First-principles data

* orthorhombic Ga2HfTi3 (Pmc21, No. 26): PET-OMAD-S (machine-learned potential) volume per atom 17.0 Å³/atom
* trigonal Cd2CsP2Rb (P-3m1, No. 164): PET-MAD-S 1.6 (machine-learned potential) volume per atom 31.2 Å³/atom
* CdZn2STe2 (I-4m2): PET-OMAD-S (machine-learned potential) volume per atom 26.7 Å³/atom
* VPt3 (Pm-3m): DFT-LDA volume per atom 14.2 Å³/atom [measured: volume = 14.59 Å³/atom (diffraction)]
* Ba2CdZnO2S2 (P3m1): r2SCAN+rVV10 volume per atom 22.4 Å³/atom
* monoclinic Mg2Nb2O7 (C2/m, No. 12): HSE06 hybrid DFT volume per atom 13.5 Å³/atom
* orthorhombic Ag2BaMg2Sr (Fmm2, No. 42): PET-OMat-S (machine-learned potential) volume per atom 30.4 Å³/atom
* monoclinic Ge5Mo3Si (C2, No. 5): r2SCAN meta-GGA volume per atom 14.8 Å³/atom
* monoclinic Al2As8Ga5In (C2, No. 5): PET-OMat-S (machine-learned potential) volume per atom 24.4 Å³/atom
* tetragonal Au4MnZn3 (P4/mmm, No. 123): MACE-MPA-0 (machine-learned potential) (remark: not the ground state) volume per atom 16.3 Å³/atom
* triclinic Hf12S3Te (P1, No. 1): SevenNet-l3i5 (machine-learned potential) volume per atom 19.9 Å³/atom
* trigonal CaCu2P2Sr (P-3m1, No. 164): r2SCAN meta-GGA volume per atom 19.5 Å³/atom
* hexagonal Mn3Ni (P63/mmc, No. 194): GGA-PBEsol volume per atom 10.3 Å³/atom
* Sr5Nb3VO15 (P3m1): GGA-PBEsol volume per atom 12.8 Å³/atom
* orthorhombic Ag2Al3Cu7 (Imm2, No. 44): GGA-PBEsol volume per atom 12.9 Å³/atom
* CaZnCdTeO6 (R3): GGA-PBEsol volume per atom 12.5 Å³/atom
* orthorhombic Co4Cu6NiPdRu2 (Amm2, No. 38): r2SCAN meta-GGA volume per atom 11.9 Å³/atom
* orthorhombic Au2CaSe4Si (I222, No. 23): PET-OMat-S+D3(BJ) (machine-learned potential) volume per atom 24.6 Å³/atom
* CoPd2PtSe6 (R-3): PET-OMat-S (machine-learned potential) volume per atom 20.0 Å³/atom
* Ga2AlP3 (Cc): HSE06 hybrid DFT volume per atom 20.5 Å³/atom
* orthorhombic NScTi (Pnma, No. 62): r2SCAN meta-GGA volume per atom 14.3 Å³/atom
* tetragonal AgAuLaY3 (I4/mmm, No. 139): HSE06 hybrid DFT volume per atom 27.9 Å³/atom
* WIr8 (I4/mmm): r2SCAN meta-GGA volume per atom 14.3 Å³/atom
* Ca6Sc2N2Bi3Sb (C2): GGA-PBEsol volume per atom 24.2 Å³/atom